(100)-oriented tetragonal lithium indium oxide surface, film 8.7 angstroms in thickness by PBE+rVV10L -> ionization potential 5.54 eV
(110)-oriented zinc-blende cadmium telluride surface, film 7.0 angstroms in thickness by DFT (LDA) -> ionization potential 5.52 eV [lab value: ionisation energy 5.8 eV ((110) face)]
wurtzite ZnTe (P63mc), (11-20) surface, 6.4 Å film by PBE+D3(BJ) -> ionization potential 5.20 eV [lab value: ZnTe (F-43m): ionisation energy 5.79 eV]
(010)-oriented Li$_2$PdO$_2$ surface (Immm), film 3.8 angstroms in thickness by DFT-PBE -> ionization potential 3.77 eV
(010)-oriented cotunnite-type calcium fluoride surface, film 5.3 angstroms in thickness by DFT (LDA) -> ionization potential 8.51 eV [lab value: CaF2 (Fm-3m): ionisation energy 11.96 eV (printed as work function, counted from valence band top)]
4H-tin disulfide (P6$_3$mc), nanosheet, thickness of 2 layers by r²SCAN+D3(BJ) -> ionization potential 7.04 eV [lab value: SnS2 (P-3m1): ionisation energy 6.44 eV (single crystal, 300 K, slight surface contamination, possible band bending, XPS)]
Mg2ZnO3 (I4/mmm), (001) surface, 19.0 Å film by DFT-PBEsol -> ionization potential 4.47 eV
brucite-type H$_2$ZnO$_2$, nanosheet, thickness of 4 layers by PBE+D3(BJ) -> ionization potential 3.83 eV
3R-molybdenum diselenide, nanosheet, thickness of 2 layers by DFT (LDA) (remark: doubtful) -> ionization potential 5.14 eV
3R-tungsten disulfide, nanosheet, 1L by HSE06@PBE -> ionization potential 5.86 eV [lab value: WS2 (R3m): ionisation energy 5.74 eV (film, 1 layer)]
(10$\bar{1}$0)-oriented cinnabar-type mercury selenide surface, film 6.1 angstroms in thickness by DFT (LDA) -> ionization potential 5.53 eV [lab value: HgSe (F-43m): ionisation energy 5.8 eV (photoelectric threshold)]
(110)-oriented B1 aluminum nitride surface, film 11.5 angstroms in thickness by DFT (LDA) -> ionization potential 4.77 eV [lab value: AlN (P63mc): ionisation energy 9.5 eV (air-exposed epitaxial film, unchanged after sputter and anneal, synchrotron ARUPS)]
MoSeTe (P$\bar{3}$m1), nanosheet, thickness of 2 layers by PBE0@PBE -> ionization potential 4.64 eV
(001)-oriented yttrium niobate surface (P2/c), film 10.6 angstroms in thickness by DFT-PBE -> ionization potential 7.20 eV
(100)-oriented ordered Sn$_{0.5}$Ge$_{0.5}$O$_2$ surface (Pmn2$_1$), film 7.7 angstroms in thickness by DFT-PBE -> ionization potential 6.44 eV
As$_4$P$_3$Br$_3$, point defect Va$_{P}$[0] (site 2 of 3) in a sheet, 30 atoms per supercell by DFT-PBE (remark: doubtful) -> ionization potential 4.98 eV